Simulation summary

Task: estimate the SevenNet-l3i5 (machine-learned potential) result for YAuS₂ (yttrium gold sulfide) (P2/m).
Answer: volume 24.3 Å³ per atom

Task: estimate the HSEsol result for NiGeO₃ (R3̄) (remark: doubtful).
Answer: hole mass (harmonic mean over directions) 2.205 m_e

Q: What does DFT-LDA give for PbGeSi₄ (P3m1)?
A: The density of states within about 0.2 eV of the Fermi level is 0.123 states/eV per atom.

When unstrained In2O3 (R-3c) is measured, the volume is 12.61 Å³/atom (diffraction).
Task: estimate the MACE-MPA-0 (machine-learned potential) result for Rh2O3(II)-type indium oxide (+3% (001) biaxial strain).
Answer: volume 13.3 Å³ per atom

Q: What does GGA-PBEsol give for KAs (potassium arsenide) (Cmcm)?
A: The bulk modulus is 19 GPa.

Task: estimate the r2SCAN-L result for TaCo2Ni (P4/mmm).
Answer: volume 12.0 Å³ per atom

Task: estimate the DFT-LDA result for MgZnO₂ (magnesium zinc oxide) (R3m) (-2% (0001) biaxial strain) (remark: doubtful).
Answer: hole mass (harmonic mean over directions) 0.777 m_e

Q: What does DFT-LDA give for SrHe₂TiF₆ (Fm3̄m)?
A: The shear modulus (Hill average) is 21.46 GPa, the Young's modulus (Hill average) is 57.77 GPa, the elastic constant C11 is 166.1 GPa, the elastic constant C12 is 10.60 GPa and the elastic constant C44 is 5.39 GPa.

Task: estimate the Stillinger-Weber (force field) result for Cd₂Zn₂Se₃Te (Pm) (shear strain of +4.5% between the [001] and [010] directions) (remark: without LO-TO splitting).
Answer: highest zone-center phonon frequency 306 cm⁻¹

Q: What does SevenNet-0+D3(BJ) (machine-learned potential) give for Cs3AgO (P63/mmc)?
A: The volume is 36.8 Å³ per atom.

Q: What does PET-OMat-S (machine-learned potential) give for Cu₄Ni₂Sn₃Sb₃ (copper nickel tin antimonide) (R32) (+3% (112̄0) biaxial strain)?
A: The volume is 19.2 Å³ per atom.

Q: What does MS1 give for intermetallic SrMgZn₄ (P6/mmm)?
A: The formation energy is -0.25 eV per atom.

Q: What does DFT-LDA give for KCuCl₂ (potassium copper chloride) (R3̄m) (+2% (0001) biaxial strain) (remark: without LO-TO splitting)?
A: The highest zone-center phonon frequency is 444 cm⁻¹.

Q: What does PET-MAD-S 1.6 (machine-learned potential) give for RbNaCd₂P₂ (rubidium sodium cadmium phosphide) (P4mm)?
A: The volume is 26.0 Å³ per atom.

Task: estimate the GGA-PBEsol result for In₂PdClBr₃ (Amm2).
Answer: formation energy -0.63 eV per atom

Task: estimate the HSEsol result for KBC (P6₃/mmc).
Answer: calculated smallest direct gap 1.565 eV